Computed values

Compound, Space group, System, Functional, Result, observed
Be(OH)₂, Cmc2₁, -, r2SCAN+rVV10, volume 6.9 Å³/atom, Be(OH)2 (P212121): volume = 7.38 Å³/atom (diffraction)
lithium aluminum titanium oxide (LiAl₃Ti₂O₉), P3̄, -, DFT (PBEsol), volume 9.3 Å³/atom, -
yttrium tin carbide (Y₇Sn₃C₂), I4/mmm, -, DFT (r2SCAN), density 5.55 g/cm³; energy above competing phases -1 meV/atom; cohesive energy 5.30 eV/atom; states at Fermi level 0.36 per eV per atom, -
Cu–0.102% Ag with a grain size of 80 nm and Σ5(310) grain boundaries, -, -, DFT (PBE), activation energy of the metal in the covered boundary 1.13 eV; segregation energy -0.681 eV, -
Cs3HF2, I4/mmm, -, r2SCAN+rVV10, volume 27.3 Å³/atom, -
rhodium palladium arsenide (RhPdAs), Pnma, nonmagnetic calculation, r2SCAN+rVV10, volume 14.9 Å³/atom, -
NaCa9TaO12, P3m1, -, "a learned potential, which relaxed it where DFT didn't", "volume, as a learned potential alone relaxes it 13.93 Å³ per atom; formation energy, as a learned potential alone relaxes it -3.176 eV per atom; energy above rivals, as a learned potential alone relaxes it 57 meV per atom", -
Pt/Re/Os(0001) at 170 °C, -, -, VASP (RPBE), d-band centre -2.74 eV; lowest exchange energy with the second layer 1.14 eV; CO adsorption energy -0.944 eV; M-CO stretch of atop CO 435 cm⁻¹; C-O stretch of atop CO 2065 cm⁻¹, -
TaO(AsO₄), Pca2₁, -, DD-r2SCANH with spin-orbit coupling, computed band gap 6.62 eV, -
ordered Cs₀.₇₅Rb₀.₂₅H, Im3̄m, -, DFT (r2SCAN), electronic permittivity by r2SCAN 3.35, -
ErPtIn, P-62m, -, DFT (r2SCAN), volume 21.2 Å³/atom, volume = 20.89 Å³/atom (diffraction)
RaThN2, R-3m, (10-14) surface, DFT (r2SCAN), ionization energy 2.25 eV, -
potassium cobalt sulfide (KCoS₂), P3̄m1, -, r2SCAN+rVV10, formation energy -0.82 eV/atom, -
ordered Hg₀.₅Zn₀.₅O, P6₃/mmc, -, hybrid DFT (HSE06), computed least direct gap 2.31 eV, -
rubidium calcium arsenide (RbCaAs), P4/nmm, -, r2SCAN+rVV10, formation energy -1.04 eV/atom, -
Rh6SiAsP, I4mm, -, DFT (r2SCAN), density 9.52 g/cm³; cohesive energy 5.55 eV/atom; states at Fermi level 0.416 per eV per atom, -